Computed values

Within DD-r²SCANH with spin-orbit coupling, ordered In₀.₂₅Al₀.₇₅Sb [Pmc2₁] is found to have a calculated VBM–CBM gap of 1.27 eV.

As₅FeGdS₃₆Sb₁₇ [P1] was studied in HSE06 hybrid DFT, where its calculated VBM–CBM gap equals 1.89 eV.

the thallium yttrium sulfide TlYS₂ [R3̄m] was studied in HSE06 hybrid DFT, where its calculated VBM–CBM gap equals 2.05 eV.

Within G0W0 with spin-orbit coupling, β-O₂Sb [C2/c] is found to have a calculated VBM–CBM gap of 4.20 eV. As measured, O2Sb (phase not stated) has an optical gap of 2.95 eV (UV spectroscopy).

ordered Ge₀.₇₅Si₂.₂₅N₄ [P6̄] was studied in HSE06 hybrid DFT, where its calculated VBM–CBM gap equals 5.26 eV.

the manganese gallium selenide Mn₂Ga₃Se₆ [C2/m] was studied in HSE06 hybrid DFT, where its calculated VBM–CBM gap equals 1.59 eV.

Within HSE06 hybrid DFT, Ga2Si2O7 [P21/c] is found to have a calculated VBM–CBM gap of 5.57 eV.

Within HSE06 hybrid DFT, ordered In₀.₅Al₀.₅SiTe₃ [I4/mcm] is found to have a calculated VBM–CBM gap of 0.64 eV.

inverse spinel CoGa₂O₄ [Imma] was studied in HSE06 hybrid DFT, where its calculated VBM–CBM gap equals 2.62 eV. When CoGa2O4 (spinel, Fd-3m) is measured, the band gap is 3.55 eV.

Within HSE06 hybrid DFT, TiB3O6 [P63cm] is found to have a calculated VBM–CBM gap of 2.76 eV.

Within r2SCAN meta-GGA, Ag₂AsO₆Sb [Imma] is found to have a calculated VBM–CBM gap of 0.31 eV.

GaAl2N3 [Cmc21] was studied in HSE06 hybrid DFT, where its calculated VBM–CBM gap equals 4.80 eV. Experiment gives GaAl2N3 (alloy, P63mc) a band gap of 4.87 eV (film, optical transmittance and reflectance).